Simulation summary

[PBEsol] Co1 In4 in Pm-3m, no. 221: V/N = 23.7 Å³ per atom
[r²SCAN] Hf1 N2 Sc2 in R-3m, no. 166: E_f = -1.68 eV atom⁻¹
[PBEsol] AlNbO4 in Cmmm: transverse sound velocity vt of the polycrystalline aggregate = 4.905 km s⁻¹, elastic Debye temperature θD = 746.7 K
[mBEEF] K2 Na2 O1 Se1 in P4mm, no. 99: calculated band gap = 2.60 eV
[DD-r2SCANH] ordered Ti0.5Zr0.5O2 in Pmc2_1, no. 26: calculated band gap = 5.52 eV; vs experiment: Ti0.5Zr0.5O2 (alloy, Pbcn): band gap 3.65 eV (diffuse reflectance at room temperature)
[r²SCAN] Se1 Ta2 in P4/nmm, no. 129, +2.4% strain along the [100] axis, no transverse cell relaxation: mean density of states in a window of roughly ±0.2 eV centred on EF = 0.561 states/eV per atom
[r²SCAN] BaCaCu2Si2 in P-3m1: V/N = 22.5 Å³ per atom
[r²SCAN] Ag1 Al1 Cu1 Sc1 in F-43m, no. 216: V/N = 16.2 Å³ per atom